Calculations on an atomically thin sheet of BiSbSeTe2 (P2/m, monoclinic) (3 layers thick) with r2SCAN meta-GGA yield a hole mass (harmonic mean over directions) of 1.249 m_e.

With r2SCAN+rVV10, we obtain for GeBiSbTe4 (R3m, rhombohedral) a hole mass (harmonic mean over directions) of 0.118 m_e.

Calculations on an atomically thin sheet of W2SSe3 (C2/m, monoclinic) (layer count 1) with DFT-LDA yield a hole mass (harmonic mean over directions) of 0.442 m_e.

Calculations on Zn2SnSiN4 (Pc, monoclinic) with DFT (PBE) yield a hole mass (harmonic mean over directions) of 0.928 m_e.

Calculations on an atomically thin sheet of 4H-PbI2 (P6_3mc, hexagonal) (2 layers thick) with r2SCAN+D3(BJ) yield a hole mass (harmonic mean over directions) of 2.088 m_e.

Calculations on MgCdZn3S5 (R3m, rhombohedral) with revPBE+D3(BJ) yield a hole mass (harmonic mean over directions) of 0.600 m_e.

Calculations on SnGeSi2O8 (C2, monoclinic) with DFT-LDA yield a hole mass (harmonic mean over directions) of 2.523 m_e.

Calculations on an atomically thin sheet of InGaSe2 (P6_3mc, hexagonal) (layer count 1) with DFT-LDA yield a hole mass (harmonic mean over directions) of 3.433 m_e.

Calculations on In2Ga2MgCdO8 (Pm, monoclinic) with DFT (PBEsol) yield a hole mass (harmonic mean over directions) of 1.868 m_e and an energy of mixing from InGaMgO4 and InGaCdO4 in the R3m structure of 4.910 meV/atom.

Calculations on LaSi2NbO8 (I-4m2, tetragonal) with DFT (PBE) (remark: doubtful) yield a hole mass (harmonic mean over directions) of 1.357 m_e.

Calculations on Cs2AgInCl2F4 (I4/mmm, tetragonal) with DFT (PBEsol) yield a hole mass (harmonic mean over directions) of 1.263 m_e.

Calculations on an atomically thin sheet of ZrSn2S6 with DFT (PBE) yield a hole mass (harmonic mean over directions) of 0.345 m_e.

Calculations on Cs2TiBrI2Cl3 (Cm, monoclinic) with DFT-LDA yield a hole mass (harmonic mean over directions) of 0.504 m_e and an energy of mixing from Cs2TiBrI5 and Cs2TiBrCl5 in the I4mm structure of 19.02 meV/atom.

With PBE+D3(BJ), we obtain for AlIn5Ga2Te3Se5 (Pm, monoclinic) a hole mass (harmonic mean over directions) of 0.128 m_e and an energy of mixing from In6Ga2Te3Se5 and Al6Ga2Te3Se5 in the Pm structure of 4.166 meV/atom.

Calculations on Li2Zn2AsP (P-4m2, tetragonal) with SCAN yield a hole mass (harmonic mean over directions) of 0.199 m_e and an energy of mixing from LiZnP and LiZnAs in the F-43m structure of 4.641 meV/atom.

With DFT-LDA, we obtain for Zn6Te5Se (P-4m2, tetragonal) a hole mass (harmonic mean over directions) of 0.187 m_e.

With PBE+D3(BJ), we obtain for a sheet of HfSSe (C2/m) (3 layers) a hole mass (harmonic mean over directions) of 0.178 m_e.

Calculations on W2MoS4Se2 (Cm, monoclinic) with PBE+D3(BJ) yield a hole mass (harmonic mean over directions) of 0.715 m_e.

With DFT-LDA, we obtain for Hf2ZrSnO8 (Cm, monoclinic) (remark: doubtful) a hole mass (harmonic mean over directions) of 3.056 m_e.

With DFT (PBE), we obtain for Al3GaSbAs3 (R3m, rhombohedral) a hole mass (harmonic mean over directions) of 0.149 m_e and an energy of mixing from Al4SbAs3 and Ga4SbAs3 in the P-43m structure of 1.971 meV/atom.

Calculations on an atomically thin sheet of MgZnCl4 (P2/m, monoclinic) (2 layers thick) with PBE+D3(BJ) yield a hole mass (harmonic mean over directions) of 1.108 m_e.

With GLLB-SC, we obtain for Mg2SnSiN4 (Pc, monoclinic) a hole mass (harmonic mean over directions) of 1.376 m_e.

Calculations on an atomically thin sheet of α-SnSe (3 layers thick) with GLLB-SC (remark: doubtful) yield a hole mass (harmonic mean over directions) of 0.309 m_e.

With PBE+D3(BJ), we obtain for HfTiBr6Cl2 (P2) (remark: doubtful) a hole mass (harmonic mean over directions) of 1.299 m_e.

With DFT (PBE), we obtain for InScGaAlO6 (Cm, monoclinic) (remark: doubtful) a hole mass (harmonic mean over directions) of 2.286 m_e.

With DFT (PBE), we obtain for NaCl-type NaH a hole mass (harmonic mean over directions) of 1.484 m_e.

With DFT (PBEsol), we obtain for BaPbS2 (R-3m, rhombohedral) (remark: doubtful) a hole mass (harmonic mean over directions) of 0.358 m_e.

Calculations on cubic CsPbBr3 (Pm-3m) with r2SCAN meta-GGA yield a hole mass (harmonic mean over directions) of 0.178 m_e. In experiments on CsPbBr3 (Pnma), the hole mass is 0.24 m_e (single crystal, angle-resolved photoelectron spectroscopy).

Calculations on MgZn5O6 (P31m, trigonal) with PBE+D3(BJ) yield a hole mass (harmonic mean over directions) of 0.564 m_e.

With r2SCAN meta-GGA, we obtain for V4MoWO16 (C2) a hole mass (harmonic mean over directions) of 1.886 m_e and an energy of mixing from V2WO8 and V2MoO8 in the Cmm2 structure of 1.455 meV/atom.

Calculations on Hf3TiSi2C6 (P31m, trigonal) with DFT (PBE) yield a hole mass (harmonic mean over directions) of 0.620 m_e.

With WC, we obtain for an atomically thin sheet of W2MoTe4Se2 a hole mass (harmonic mean over directions) of 0.489 m_e.